DFT results

Ca3Mg7Ag4 (space group #12) by r²SCAN-L -> DOS within ~0.4 eV of E_F 0.531 states/eV per atom
Ni5AgIn9 (space group #157) by PBEsol -> DOS within ~0.4 eV of E_F 0.312 states/eV per atom
Sc2PtPd (space group Fm-3m), neutral Pd-on-Sc antisite, 32-atom cell by TM -> DOS within ~0.4 eV of E_F 0.600 states/eV per atom
Rh3InPbS2 (space group #166), neutral V(S) center, simulation box of 28 atoms by PBEsol -> DOS within ~0.4 eV of E_F 0.409 states/eV per atom
Mg2HfPd9 (space group P4/mmm), Cd substituting for Mg, 1 in 4 by HSE06 -> DOS within ~0.4 eV of E_F 0.532 states/eV per atom
NbSnPb (space group #9) by SG4 -> DOS within ~0.4 eV of E_F 0.539 states/eV per atom, alloy formation enthalpy from the Fddd parent compounds NbSn2 and NbPb2 8.277 meV atom⁻¹
Ti3Ni4 (space group R-3), Rh substituting for Ti, 1 in 12 by HSE06 -> DOS within ~0.4 eV of E_F 0.480 states/eV per atom
Ti4Co7Ge6 (space group Im-3m), W substituting for Ge, 1 in 12 by PBEsol -> DOS within ~0.4 eV of E_F 0.653 states/eV per atom
Sr2NiGe (space group #160), neutral Ni(Ge) center, simulation box of 28 atoms by r²SCAN+rVV10 -> DOS within ~0.4 eV of E_F 0.836 states/eV per atom
Mg3Ir2CuIn3 (space group #189), Ca(Mg) center, 1/9 substitution by LDA -> DOS within ~0.4 eV of E_F 0.418 states/eV per atom
YZnGa2 (space group #123), La(Y) center, 1/8 substitution by vdW-DF3-opt2 -> DOS within ~0.4 eV of E_F 0.397 states/eV per atom
PtAuBi2 (space group R-3m), neutral Bi vacancy, 28-atom cell by r2SCAN -> DOS within ~0.4 eV of E_F 0.472 states/eV per atom
K2TiFeO6 (space group #99), neutral V(O) center (next to 1 Ti), simulation box of 40 atoms by HSE06 -> DOS within ~0.4 eV of E_F 0.112 states/eV per atom, spin polarization ratio near the Fermi energy 46.35 %, net magnetic moment of the simulation cell (spin only) 11.12 μB, largest atomic spin magnetic moment 3.678 μB
Fe5CoNi4 (space group P4/mmm) by SOGGA11 -> DOS within ~0.4 eV of E_F 1.188 states/eV per atom, spin polarization ratio near the Fermi energy -3.88 %, largest atomic spin magnetic moment 2.414 μB
Ca3Ti5SbO12 (space group P1), far pair by SG4 -> DOS within ~0.4 eV of E_F 0.393 states/eV per atom
BaSi2 (space group #191) by r2SCAN -> DOS within ~0.4 eV of E_F 0.503 states/eV per atom
ScCuZnAl (space group #216), neutral Sc(Cu) center, simulation box of 32 atoms by r2SCAN -> DOS within ~0.4 eV of E_F 0.397 states/eV per atom
Ta3WIr4 (space group Pmmm), Ag substituting for Ir (next to 4 Ir and 8 Ta), 1 in 16 by r²SCAN+D3(BJ) -> DOS within ~0.4 eV of E_F 0.573 states/eV per atom
In3GaP2Sb2 (space group #160), neutral V(In) center (next to 4 P), simulation box of 32 atoms by r²SCAN+D3(BJ) -> DOS within ~0.4 eV of E_F 0.258 states/eV per atom
Y17SbB36 (space group #166) by r²SCAN+SOC -> DOS within ~0.4 eV of E_F 0.265 states/eV per atom
Hf6MnSn2 (space group P-62m) by r²SCAN+rVV10+SOC -> DOS within ~0.4 eV of E_F 0.793 states/eV per atom
NbNiCuAl (space group #216) by r²SCAN+rVV10 -> DOS within ~0.4 eV of E_F 0.505 states/eV per atom
SnCo3Ge2 (space group #191) by HSE06 -> DOS within ~0.4 eV of E_F 0.246 states/eV per atom
MgIrZn (space group C2/m) by HSEsol -> DOS within ~0.4 eV of E_F 0.402 states/eV per atom
L12 Fe3Al by rSCAN -> DOS within ~0.4 eV of E_F 0.450 states/eV per atom, spin polarization ratio near the Fermi energy -46.81 %, largest atomic spin magnetic moment 2.518 μB; vs measured: Fe3Al (Fm-3m): ordered moment 1.5 μB (for Fe)
Sc4NS (space group C2/m) by vdW-DF2 -> DOS within ~0.4 eV of E_F 0.719 states/eV per atom
L10 MnAl, Cr(Al) center, 1/16 substitution by r2SCAN (remark: doubtful) -> DOS within ~0.4 eV of E_F 0.545 states/eV per atom, spin polarization ratio near the Fermi energy -40.36 %, net magnetic moment of the simulation cell (spin only) 39.93 μB, largest atomic spin magnetic moment 3.234 μB
CoAgCu6 (space group P4/mmm) by r2SCAN -> DOS within ~0.4 eV of E_F 0.350 states/eV per atom, spin polarization ratio near the Fermi energy -21.60 %, largest atomic spin magnetic moment 1.765 μB
Ta5Mo (space group #123), neutral C(i) center, simulation box of 24 atoms by PBEsol -> DOS within ~0.4 eV of E_F 0.944 states/eV per atom
Ba7Bi3O2 (space group I4/mmm), Sn substituting for Bi (9-fold site), 1 in 6 by HSE06 -> DOS within ~0.4 eV of E_F 0.293 states/eV per atom
C15 ZrIr2 by r²SCAN+rVV10 -> DOS within ~0.4 eV of E_F 0.922 states/eV per atom
YCu2Zn3 (space group P6/mmm), Gd substituting for Y, 1 in 6 by PBEsol -> DOS within ~0.4 eV of E_F 0.467 states/eV per atom, spin polarization ratio near the Fermi energy -2.57 %, net magnetic moment of the simulation cell (spin only) 7.187 μB, largest atomic spin magnetic moment 7.033 μB